At the SevenNet-0 (machine-learned potential) level, trigonal YScLa2O6 [No. 164] (remark: without LO-TO splitting) shows a top zone-centre optical mode of 555 cm-1.
According to DFT (PBEsol), cubic MoCo [No. 221] (remark: not the ground state; without LO-TO splitting) has a top zone-centre optical mode of 143 cm-1.
At the MS2 level, cubic CsCl [No. 221] (-4.5% biaxial strain in (110), no Poisson relaxation) (remark: without LO-TO splitting) shows a top zone-centre optical mode of 136 cm-1. In experiments on CsCl (Pm-3m), the highest zone-centre phonon is 101 cm⁻¹ (film, far-infrared transmission).
At the DFT (PBEsol) level, monoclinic RhPtAl2 [No. 12] (remark: without LO-TO splitting) shows a top zone-centre optical mode of 337 cm-1.
At the PET-OMat-S (machine-learned potential) level, cubic MnCuPtGa [No. 216] (remark: without LO-TO splitting) shows a top zone-centre optical mode of 206 cm-1.
At the PET-OMAD-S (machine-learned potential) level, ScInAlN3 [P3m1] (remark: without LO-TO splitting) shows a top zone-centre optical mode of 663 cm-1.
At the PET-OMat-S (machine-learned potential) level, trigonal InAl2N3 [No. 156] (ε_[11-20] = +2%, uniaxial) (remark: without LO-TO splitting) shows a top zone-centre optical mode of 761 cm-1.
At the PET-MAD-S 1.6 (machine-learned potential) level, monoclinic ordered Zr0.25Ti0.75Si [No. 6] (remark: without LO-TO splitting) shows a top zone-centre optical mode of 437 cm-1.
At the DFT (PBEsol) level, wurtzite MgO (remark: without LO-TO splitting) shows a top zone-centre optical mode of 521 cm-1. In the lab, MgO (rocksalt, Fm-3m) shows a highest zone-centre phonon of 401 cm⁻¹ (powder, IR absorption).
According to rigid-ion Morse (force field), cubic CaTiO3 [No. 221] (remark: without LO-TO splitting) has a top zone-centre optical mode of 752 cm-1.
According to r2SCAN+D3(BJ), hexagonal MoSiC2 [No. 186] (remark: without LO-TO splitting) has a top zone-centre optical mode of 787 cm-1.
According to PET-OMAD-S (machine-learned potential), trigonal HfSiC2 [No. 156] (remark: without LO-TO splitting) has a top zone-centre optical mode of 847 cm-1.
According to PBE+D3(BJ), GeSSe [C2/m] (remark: without LO-TO splitting) has a top zone-centre optical mode of 342 cm-1.
At the PET-MAD-S 1.6 (machine-learned potential) level, a 2D sheet of HfSnTe4 (remark: without LO-TO splitting) shows a top zone-centre optical mode of 176 cm-1.
At the DFT (r2SCAN) level, orthorhombic ordered In0.25Ga0.25Al0.5Sb [No. 25] (remark: without LO-TO splitting) shows a top zone-centre optical mode of 319 cm-1.
According to SevenNet-l3i5 (machine-learned potential), trigonal W3CrB8 [No. 156] (remark: without LO-TO splitting) has a top zone-centre optical mode of 784 cm-1.